DFT results

We ran PBEsol on AuSc3 in Cmcm and found that its net spin moment is 0.0 μB per atom. When MoO6Sc2 in P4_2/mnm is calculated with r2SCANh, the net spin moment is 0.0 μB per atom. We ran r2SCAN+D4 on AsTeZr in Immm and found that its net spin moment is 0.0 μB per atom. When AlSr2 in C2/m is calculated with optB86b-vdW, the net spin moment is 0.0 μB per atom. We ran r2SCAN on AlNbTc in P4/nmm and found that its net spin moment is 0.0 μB per atom. When GaLuO4Zn in P2/m is calculated with r2SCAN, the net spin moment is 0.0 μB per atom. We ran r2SCAN+U on CrNbO6Ra2 in P6_3/mmc and found that its net spin moment is 0.0 μB per atom. When O4PdPr2 in I4/mmm is calculated with r2SCAN (remark: 4f moments left out), the net spin moment is 0.0 μB per atom. When barium tritelluride in P-42_1m is calculated with PBE0, the net spin moment is 0.0 μB per atom. When Ge2Mn6Sn4Y in P6/mmm is calculated with r2SCAN, the net spin moment is 0.0 μB per atom. When Ge2Mn6Sn4Y (P6/mmm) is measured, the saturation moment per atom is 0.9846 μB (hexagonal, Ge on 2c, single crystal, 1.8 K, DC magnetization). We ran r2SCAN on AlPd5Se2 in I4/mmm and found that its net spin moment is 0.0 μB per atom. When RuSb in Pnma is calculated with PBEsol, the net spin moment is 0.0 μB per atom. When Br9Sb2 in P-3m1 is calculated with r2SCAN+rVV10, the net spin moment is 0.0 μB per atom. When beta-Li3PO4 in Pmn21 is calculated with HSE06, the net spin moment is 0.0 μB per atom. We ran r2SCAN on Co8GaHf3 in R3m and found that its net spin moment is 0.8 μB per atom. We ran r2SCAN on TaW2 in P63/mmc and found that its net spin moment is 0.0 μB per atom. When O9Pb3Ta2Zn in Cm is calculated with r2SCAN, the net spin moment is 0.0 μB per atom. When ordered KAlTe1.5S0.5 in C2 is calculated with r2SCAN+rVV10, the net spin moment is 0.0 μB per atom. We ran HSE06 on CaO6SnTi2 in Amm2 and found that its net spin moment is 0.0 μB per atom. When C3Ta5Ti in C2/m is calculated with r2SCAN, the net spin moment is 0.0 μB per atom. We ran r2SCAN+rVV10 on Mg2TiN2 in P-3m1 and found that its net spin moment is 0.0 μB per atom. When Ba2BiNbO6 in R-3 is calculated with r2SCAN, the net spin moment is 0.0 μB per atom. When BiS3Sb in Pnma is calculated with r2SCAN+rVV10, the net spin moment is 0.0 μB per atom. We ran r2SCAN on corundum-type V2O3 in R-3c (remark: the magnetic order is undecided) and found that its net spin moment is 0.0 μB per atom.